When Lu substituting for Y in YFeC in P42/mmc (1 in 8) is calculated with MACE-MPA-0 (machine-learned potential), the substitutional energy is -0.2 eV.
When an Ag substitutional on Cu (Ag(Cu)) (site 2 of 2) in CuTa₂O₆ (copper tantalum oxide) in Immm (on 1 of 4 sublattice sites) is calculated with LC-ωPBE (remark: doubtful), the computed largest Eg near the Fermi energy is 7.157 eV. Experimentally, undoped CuTa2O6 (phase not stated) has a band gap of 2.4 eV (approximate).
We ran HSEsol on a Cd substitutional on Ca (Cd(Ca)) in Sr-Ca-Au compound Sr₂CaAu₂ in P4/mbm (on 1 of 6 sublattice sites) and found that its D(E) averaged from about 0.4 eV below to about 0.4 eV above EF is 0.495 states/eV per atom.
When a Cl substitutional on Se (Cl(Se)) (6-fold site) in Sb₂Se₂Te in R3m (on 1 of 14 sublattice sites) is calculated with HSE06+D3(BJ), the computed largest Eg near the Fermi energy is 0.583 eV and the computed energy separation between the highest filled and lowest empty states is 0.000 eV.
We ran PBEsol on the (110) facet of K₂Pd₂CoS₄ (potassium palladium cobalt sulfide) in Fmmm (slab thickness = 7.9 Å) and found that its WF is 4.3 eV.
When the (001) surface of V3W3Mo in P-1 (12.1 Å film) is calculated with r2SCAN, the WF is 4.1 eV.
We ran PBEsol on a neutral Sn vacancy (V(Sn)) (next to 2 S and 4 Se) in Sn₂Ge₃S₂Se₃ in Cm (periodic cell with 50 atoms) and found that its computed energy separation between the highest filled and lowest empty states is 0.000 eV.
When the (110) facet of Mn-Au-Ag compound MnAuAg in I4mm (slab thickness = 7.1 Å) is calculated with HSE06, the D(E) averaged from about 0.2 eV below to about 0.2 eV above EF is 0.319 states/eV per atom, the spin polarization ratio near the Fermi energy is -2.81 % and the max. atomic spin moment ms is 4.602 Bohr magnetons.
We ran PBEsol on a neutral C vacancy in Y2CSe in P63/mmc (32-atom cell) and found that its D(E) averaged from about 0.4 eV below to about 0.4 eV above EF is 0.247 states/eV per atom.
We ran PBEsol on the (110) facet of Ta-Ni-Al compound TaNiAl₂ in P4/mmm (slab thickness = 4.0 Å) and found that its surface energy γ is 2.0 J m⁻².
We ran r²SCAN+rVV10 on a Bi substitutional on Hg (Bi(Hg)) in SnHgAg₂Se₂Te₂ in Fmm2 (on 1 of 4 sublattice sites) and found that its D(E) averaged from about 0.4 eV below to about 0.4 eV above EF is 0.141 states/eV per atom.
When C substituting for Se (site 1 of 2) in Pd3CuSe6 in R3 (1 in 24) is calculated with r2SCAN, the D(E) averaged from about 0.4 eV below to about 0.4 eV above EF is 0.459 states/eV per atom.
We ran PBEsol on stannite HgCu₂GeS₄ and found that its a-axis length is 5.461 Å and its cell parameter along the c axis is 10.44 Å. When it is measured, a = 5.49, c = 10.55 Å (stannite, 300 K).
When PdRb₂N₂O₄Cl₂ (001) in Cmce (slab thickness = 11.6 Å) is calculated with HSE06, the computed bandgap energy is 3.7 eV.
We ran r²SCAN+rVV10 on the (101̄0) facet of MoNiAs (molybdenum nickel arsenide) in P6̄2m (slab thickness = 10.3 Å) (remark: doubtful: it includes the strain energy of another functional's geometry) and found that its surface energy γ is 2.1 J m⁻².
We ran TASK on the Ti-Nb-V compound TiNbV in P4/nmm and found that its D(E) averaged from about 0.4 eV below to about 0.4 eV above EF is 1.252 states/eV per atom.
We ran r²SCAN+rVV10 on NbMn₄P₂ (niobium manganese phosphide) in P4₂/mnm (remark: doubtful: it includes the strain energy of another functional's geometry) and found that its formation enthalpy is -0.4 eV/atom.
We ran PBEsol on the V-Cr-Fe compound VCrFe₅ in I4mm and found that its D(E) averaged from about 0.4 eV below to about 0.4 eV above EF is 0.827 states/eV per atom, its spin polarization ratio near the Fermi energy is 16.27 %, its max. atomic spin moment ms is 2.481 Bohr magnetons and its E_mix (ref. Cr₂Fe₅ and V₂Fe₅, both I4/mmm) is -12.85 meV/atom.
We ran PBEsol on Cu₂ZnHfS₄ (copper zinc hafnium sulfide) in P4̄2m and found that its c44 is 23.67 GPa, its Poisson's ratio from the Hill-averaged bulk and shear moduli is 0.389, its isotropic aggregate VP is 4.567 km/s, its shear sound speed (polycrystalline) is 1.946 km/s and its Debye temperature ΘD from the average sound velocity is 244.5 K.
We ran r²SCAN-L on neutral Al on the Cu site (Al(Cu)) in L21 AlCu₂Sc (32-atom cell, μi = μi(pure element)) (remark: doubtful: it includes the strain energy of another functional's geometry) and found that its E_f is 0.2 eV.
When neutral Y on the Pt site (Y(Pt)) in Mg-Y-Pt compound MgYPt₂ in Fm3̄m (periodic cell with 32 atoms) is calculated with PBEsol, the D(E) averaged from about 0.4 eV below to about 0.4 eV above EF is 0.475 states/eV per atom.
We ran HSE06 on the (0001) surface of Y2Pd6B in R-3m (9.3 Å film) and found that its WF is 4.4 eV.
We ran PBEsol on the (11-20) surface of Co2NiCu3 in P3m1 (4.9 Å film) and found that its WF is 4.5 eV.
We ran HISS on a two-dimensional structure of Ga₂Se₃ (gallium selenide) in C2/m (1L) and found that its CBM depth below vacuum is 3.6 eV.
We ran r2SCAN on the (110) surface of HfTi4C5 in I4/mmm (4.4 Å film) (remark: doubtful) and found that its D(E) averaged from about 0.2 eV below to about 0.2 eV above EF is 0.136 states/eV per atom.
We ran HSE03 on Cd₅SeTe₄ in I4̄m2 and found that its computed minimum vertical band gap is 1.200 eV. Experimentally, Cd5SeTe4 (alloy, F-43m) has a band gap of 1.43 eV (photoluminescence).
We ran PBEsol on a P substitutional on O (P(O)) (site 1 of 2) in CdBi₂PbO₆ (cadmium bismuth lead oxide) in R3 (on 1 of 24 sublattice sites) (remark: doubtful) and found that its computed largest Eg near the Fermi energy is 0.661 eV.
When InSb₃Se₆ (010) in P2₁/m (slab thickness = 8.2 Å) is calculated with r2SCAN, the E_vac − E_VBM is 5.3 eV.
When Si substituting for Ge (site 1 of 3) in La2Zn3AlGe4 in C222 (1 in 12) is calculated with r2SCAN, the D(E) averaged from about 0.4 eV below to about 0.4 eV above EF is 0.368 states/eV per atom.
We ran r2SCAN on a Ru substitutional on Mn (Ru(Mn)) in L21 Co₂MnGe (on 1 of 8 sublattice sites) and found that its a-axis length is 5.712 Å, its average distance from the dopant site to its 8 nearest neighbors is 2.474 Å and its volumetric strain based on volume per atom is 1.408 %.
We ran vdW-DF-cx on the Ti-Ag-Cu-Al compound TiAgCuAl in P4mm and found that its D(E) averaged from about 0.4 eV below to about 0.4 eV above EF is 0.681 states/eV per atom.
When an Ag substitutional on Ir (Ag(Ir)) in Ir-Rh-Co-Al compound IrRhCoAl₃ in P4mm (on 1 of 4 sublattice sites) is calculated with PBEsol+DMFT, the largest persistent d-electron local moment in the paramagnet is 0.364 Bohr magnetons and the max. instantaneous d moment is 1.362 Bohr magnetons.